{"compound": "Mg2 Pb3 S4 Se1", "space_group": "R3m", "method": "DFT-PBEsol", "atomic volume [Å^3/atom]": 29.3}
{"compound": "cubic perovskite BaMoO3", "space_group": "Pm-3m", "system": "-0.5% uniaxial strain along [001]", "method": "HSE12s", "atomic volume [Å^3/atom]": 12.8}
{"compound": "Ca2InIO6", "space_group": "R3", "method": "DFT-PBEsol", "atomic volume [Å^3/atom]": 15.2}
{"compound": "Fe1 Ir1 Ti1 Zn1", "space_group": "F-43m", "method": "DFT-r2SCAN", "remark": "doubtful", "atomic volume [Å^3/atom]": 13.7}
{"compound": "Ga3 Zn1 Zr2", "space_group": "R-3m", "method": "rev-vdW-DF2", "atomic volume [Å^3/atom]": 16.8}
{"compound": "Ge1 Zr3", "space_group": "Pm-3m", "method": "mBEEF", "atomic volume [Å^3/atom]": 19.9}
{"compound": "In1 Ti5", "space_group": "P-62m", "system": "-1% biaxial strain in the (0001) plane", "method": "DFT-PBEsol", "atomic volume [Å^3/atom]": 17.1}
{"compound": "InGa3Al2N6", "space_group": "Pmm2", "method": "DFT (LDA)", "atomic volume [Å^3/atom]": 11.6}
{"compound": "Cd7 Mg1 S1 Se7", "space_group": "P3m1", "system": "-0.5% biaxial strain in the (0001) plane", "method": "r2SCAN+SOC", "atomic volume [Å^3/atom]": 27.9}
{"compound": "Li5Pt", "space_group": "P4/mmm", "method": "DFT-r2SCAN", "atomic volume [Å^3/atom]": 16.8}
{"compound": "O4 Si1 Sn1", "space_group": "I-4", "system": "at 5 GPa", "method": "DFT-r2SCAN", "atomic volume [Å^3/atom]": 13.8}
{"compound": "Co2 Ge2 Ni1", "space_group": "R3m", "system": "at 8 GPa", "method": "MACE-MPA-0 (machine-learned potential)", "atomic volume [Å^3/atom]": 11.5}
{"compound": "Fe1 La2 Sn1", "space_group": "R3m", "method": "PET-OMat-S (machine-learned potential)", "remark": "not the ground state", "atomic volume [Å^3/atom]": 27.3}
{"compound": "γ-TiCu", "system": "+1.2% biaxial strain in the (100) plane", "expt.": "unstrained TiCu (P4/nmm): volume 14.22 Å³/atom (diffraction)", "method": "optB88-vdW", "atomic volume [Å^3/atom]": 14.4}
{"compound": "Ge1 Sn2 Zr3", "space_group": "P3m1", "method": "DFT-r2SCAN", "atomic volume [Å^3/atom]": 25.6}
{"compound": "Sc3NiGa3Si2", "space_group": "P-62m", "method": "LAK", "atomic volume [Å^3/atom]": 16.6}
{"compound": "Hf2 N1 Zr1", "space_group": "Cmmm", "method": "HISS", "atomic volume [Å^3/atom]": 17.7}
{"compound": "Ge1 La1 Ni2", "space_group": "R-3m", "method": "vdW-DF2", "atomic volume [Å^3/atom]": 19.8}
{"compound": "Rh1 V1 Zn1", "space_group": "P4/nmm", "system": "-3% biaxial strain in the (001) plane", "method": "PET-OMAD-S (machine-learned potential)", "atomic volume [Å^3/atom]": 13.1}
{"compound": "Cu2 La1 Y1", "space_group": "Amm2", "method": "SevenNet-0 (machine-learned potential)", "atomic volume [Å^3/atom]": 23.2}
{"compound": "Nb2Fe", "space_group": "I4/mcm", "method": "OFR2", "atomic volume [Å^3/atom]": 15.3}
{"compound": "Hg1 Mg1 S2", "space_group": "I-42d", "method": "DFT-PBEsol", "atomic volume [Å^3/atom]": 23.8}
{"compound": "Ge1 Ir1 Si1 Ti1", "space_group": "P4mm", "method": "r2SCAN+SOC", "atomic volume [Å^3/atom]": 14.4}
{"compound": "C1 N1 Zr4", "space_group": "Cmmm", "system": "-1% biaxial strain in the (010) plane", "method": "TM", "atomic volume [Å^3/atom]": 16.3}
{"compound": "B2 Pt1 Rh1", "space_group": "I-4m2", "system": "at 3 GPa", "method": "DFT-r2SCAN", "atomic volume [Å^3/atom]": 13.2}
{"compound": "Au1 Ga1 Zr2", "space_group": "Pmmm", "method": "HISS+SOC", "atomic volume [Å^3/atom]": 19.0}
{"compound": "Au1 Cu4 In1", "space_group": "P3m1", "method": "DFT-r2SCAN", "atomic volume [Å^3/atom]": 14.7}
{"compound": "Au1 Ge1 Te4", "space_group": "C2/m", "system": "+1.2% biaxial strain in the (010) plane", "method": "BEEF-vdW", "atomic volume [Å^3/atom]": 29.5}
{"compound": "α-Ti", "space_group": "P6_3/mmc", "system": "-1% uniaxial strain along [0001]", "expt.": "unstrained Ti (P63/mmc): volume 17.66 Å³/atom (diffraction)", "method": "DFT (LDA)", "atomic volume [Å^3/atom]": 16.1}
{"compound": "Cs1 I3 Sn1", "space_group": "I4/mcm", "expt.": "Cs1 I3 Sn1 (Pnma): volume 43.59 Å³/atom (300 K, diffraction)", "method": "PBEsol0", "atomic volume [Å^3/atom]": 45.4}
{"compound": "BaIn2PbO6", "space_group": "R-3", "method": "HISS", "atomic volume [Å^3/atom]": 17.1}
{"compound": "w-BN", "space_group": "P63mc", "system": "-1.2% uniaxial strain along [1-100]", "expt.": "unstrained BN (F-43m): volume 5.91 Å³/atom (diffraction)", "method": "BLYP", "atomic volume [Å^3/atom]": 6.1}